First-principles data

LDA run on tetragonal bismuth(III) oxybromide (No. 129) finished: harmonic mean of the directional hole effective masses = 1.016 m_e
rSCAN run on HfO8Zr3 (No. 38) (remark: doubtful) finished: harmonic mean of the directional hole effective masses = 1.556 m_e
PBEsol run on BiInS2 (No. 156) finished: harmonic mean of the directional hole effective masses = 0.554 m_e
r2SCAN run on Cd5ZnS5Se (P2), +1.5% uniaxial strain along [001] finished: harmonic mean of the directional hole effective masses = 0.347 m_e, total energy per atom referenced to zero strain = 0.543 meV atom⁻¹, longitudinal stress in uniaxial tension (+) or compression (−) = 0.531 GPa
r2SCAN run on moly disulfide, freestanding sheet finished: harmonic mean of the directional hole effective masses = 2.622 m_e
PBE run on Ba2O6TiZr (No. 225), +1.5% uniaxial strain along [110], other dimensions held finished: harmonic mean of the directional hole effective masses = 1.233 m_e, total energy per atom referenced to zero strain = 2.821 meV atom⁻¹, longitudinal stress in uniaxial tension (+) or compression (−) = 4.218 GPa
LDA run on TiHfO4 (Cmmm), -0.8% biaxial strain in the (001) plane finished: harmonic mean of the directional hole effective masses = 1.835 m_e, total energy per atom referenced to zero strain = 2.030 meV atom⁻¹, average in-plane stress (σ_xx + σ_yy)/2 (tensile > 0) = -3.327 GPa
mBJ run on Al2AsP (No. 160) finished: harmonic mean of the directional hole effective masses = 0.345 m_e
LDA run on ditantalum pentoxide (No. 65), -1.5% biaxial strain in the (010) plane finished: harmonic mean of the directional hole effective masses = 1.984 m_e, total energy per atom referenced to zero strain = 11.13 meV atom⁻¹, average in-plane stress (σ_xx + σ_yy)/2 (tensile > 0) = -8.520 GPa
WC run on NaPSeTe (No. 160) (remark: doubtful) finished: harmonic mean of the directional hole effective masses = 0.725 m_e
GLLB-SC run on zabuyelite (dilithium carbonate) (No. 15), -0.75% biaxial strain in the (100) plane (remark: doubtful) finished: harmonic mean of the directional hole effective masses = 6.338 m_e
RPBE run on rock-salt barium monoselenide (No. 225), +1.2% uniaxial strain along [111] finished: harmonic mean of the directional hole effective masses = 0.497 m_e
vdW-DF-C09 run on rhombohedral tungsten(IV) sulfide finished: harmonic mean of the directional hole effective masses = 0.607 m_e; vs observed: WS2 (single layer, P63/mmc): hole mass 0.4 m_e (monolayer, film, 110 K, ARPES)
r2SCAN run on AlGa3P4 (No. 8) finished: harmonic mean of the directional hole effective masses = 0.258 m_e
PBEsol run on novgorodovaite (CaCH2O3Cl), -1.5% biaxial strain in the (001) plane (remark: doubtful) finished: harmonic mean of the directional hole effective masses = 2.560 m_e
PBE run on SnGe3Si2N8 (Pm) (remark: doubtful) finished: harmonic mean of the directional hole effective masses = 1.855 m_e